crystal; symmetry; case; theory; remark; result; lab value
perovskite KNiF3; Pm-3m; -; GGA-PBE; -; highest spin magnetic moment among all atomic sites 1.562 μB; ordered moment 1.9 μB (perovskite, for Ni, neutron diffraction)
CdHgZn2Se4; P3m1; -; GGA-PBEsol; -; "GH 18.67 GPa; Hill Young's modulus EH 50.44 GPa; elastic stiffness constant C11 78.74 GPa; elastic stiffness constant C12 43.64 GPa; elastic stiffness constant C13 39.47 GPa; elastic stiffness constant C33 106.7 GPa"; -
Sr3Ca3V5O15; P1, no. 1; -; PBE+U; -; mean atomic volume 13 A^3/atom; -
cesium cobalt trichloride (CsCoCl3); P63/mmc, no. 194; -; GGA-PBE; -; "near-Fermi-level density of states (DOS, window half-width ≈ 0.2 eV) 0.755 states/eV per atom; near-EF spin polarization -99.91 %"; -
Hf2TiNb2N5; Immm, no. 71; -; r2SCAN meta-GGA; -; near-Fermi-level density of states (DOS, window half-width ≈ 0.2 eV) 0.429 states/eV per atom; -
BaHg2As2; I4/mmm; -; GGA-PBEsol; -; "a-axis lattice constant 4.541 Å; unit cell dimension c 12.34 Å; theoretical density 8.983 g cm⁻³; nearest-neighbor distance averaged over all atoms 2.901 Å"; -
Pb3Zr2O7; I4/mmm; at 6 GPa; revPBE; -; calculated energy gap 2.2 eV; -
GeSi7; P-4m2, no. 115; -2% biaxial strain parallel to (001); GW (G0W0@PBE); -; calculated energy gap 0.8 eV; -
L12 PtFe3; Pm-3m; -; GGA-PBE; -; magnetic moment per atom 2.1 Bohr magnetons per atom; saturation moment per atom 2.2 μB (Cu3Au (L1_2) type, ordered, extrapolated to 0 K, magnetization)
CoNi3Si8; C2/m; +1% biaxial strain in the (100) plane; vdW-DF-C09; -; "near-Fermi-level density of states (DOS, window half-width ≈ 0.4 eV) 0.217 states/eV per atom; E_strained − E_unstrained 2.526 meV per atom; average in-plane stress (σxx + σyy)/2 (tensile > 0) 2.977 GPa"; -
MnFeCo2; P4/mmm, no. 123; -; MEAM (force field); -; wavenumber of the lowest-lying optical phonon at the Brillouin zone centre (negative if imaginary) 196.8 cm-1; -
La2FeCoSi2; P-4m2, no. 115; -2.25% biaxial strain parallel to (001); DFT-LDA; doubtful: the average over energy may be far from the value at the Fermi level itself, and can even change the other way; near-Fermi-level density of states (DOS, window half-width ≈ 0.2 eV) 0.493 states/eV per atom; -
ZrFe6Ge6; P6/mmm, no. 191; -2.4% biaxial strain parallel to (11-20); r2SCAN meta-GGA; -; "near-Fermi-level density of states (DOS, window half-width ≈ 0.4 eV) 0.487 states/eV per atom; near-EF spin polarization -18.76 %; highest spin magnetic moment among all atomic sites 2.434 μB; E_strained − E_unstrained 16.96 meV per atom; average in-plane stress (σxx + σyy)/2 (tensile > 0) -8.404 GPa"; unstrained ZrFe6Ge6 (P6/mmm): ordered moment 1.96 μB (for Fe, 2 K, powder neutron diffraction)
GeBi2S2Te2; R3m, no. 160; -; optB88-vdW; doubtful: the gap is so narrow that the bands may be crossed or inverted; calculated minimum direct band gap 0.165 eV; -
Co2GaAl; P4/mmm, no. 123; +2% uniaxial strain parallel to [110]; GGA-PBEsol; -; avg. transverse strain εT -0.486 %; -
Ta5NbN6; Cm, no. 8; +2% uniaxial strain parallel to [100]; PET-MAD-S 1.6 (machine-learned potential); -; "E_strained − E_unstrained 5.430 meV per atom; applied uniaxial stress (σ > 0 for tension) 7.646 GPa"; -
AlBNAs; P-6m2, no. 187; -; PET-OMAD-S+D3(BJ) (machine-learned potential); without LO-TO splitting; highest optical phonon frequency at Γ 950 cm-1; -
Li2Zn; R3m, no. 160; -; GGA-PBE; doubtful; unit cell dimension c 21.18 Å; -
MgZnO2; P3m1, no. 156; -2% biaxial strain parallel to (10-10); PBE+D3; -; "E_strained − E_unstrained 4.446 meV per atom; average in-plane stress (σxx + σyy)/2 (tensile > 0) -2.726 GPa"; -
Ba2GeTe3; P-3m1, no. 164; keeping the Pb2GeTe3 lattice; GGA-PBEsol; doubtful; calculated energy gap 0.3 eV; -
Pt3TeS2Se3; -; atomically thin sheet; GGA-PBEsol; -; E_vac − E_VBM 5.7 eV; -
Pb2SSe; P4/mmm, no. 123; -; GGA-PBEsol; -; enthalpy of formation -0.5 eV atom⁻¹; -
MgZn3O4; Amm2; -; r2SCAN+D4; -; calculated energy gap 1.7 eV; MgZn3O4 (alloy, P63mc): band gap 3.83 eV (film, optical absorption)
TiSSe; P-3m1, no. 164; -; r2SCAN+rVV10; doubtful: it includes the strain energy of another functional's geometry; enthalpy of formation -1.4 eV atom⁻¹; -
wurtzite indium arsenide; P63mc, no. 186; -; GGA-PBE; -; wavenumber of the lowest-lying optical phonon at the Brillouin zone centre (negative if imaginary) 39.25 cm-1; -
Ca3SeTe2; P-6m2, no. 187; -; GGA-PBEsol; -; "elastic stiffness constant C13 24.11 GPa; elastic stiffness constant C33 92.54 GPa; elastic stiffness constant C44 25.15 GPa; Voigt-Reuss-Hill Poisson ratio ν_VRH 0.256; longitudinal sound velocity vl (polycrystalline) 4.226 km s⁻¹; transverse elastic wave velocity in the polycrystal 2.419 km s⁻¹"; -
RbCuVN2; P-4m2, no. 115; -; SevenNet-0 (machine-learned potential); -; mean atomic volume 16 A^3/atom; -
Au3PdSb; P2/m, no. 10; -; DFT-LDA; -; mean atomic volume 19 A^3/atom; -
YAgGe; P-62m, no. 189; -3% uniaxial strain parallel to [11-20]; r2SCAN meta-GGA; -; calculated energy gap 0.0 eV; -
TiW; P4/mmm, no. 123; -; MACE-MPA-0 (machine-learned potential); -; mean atomic volume 16 A^3/atom; -
Zn2CdSe3; Cmc21, no. 36; -; GGA-PBE; -; enthalpy of formation -0.7 eV atom⁻¹; -
GaIn3O6; Pm; +1% uniaxial strain along [100]; HSE06@PBE; -; calculated energy gap 2.4 eV; -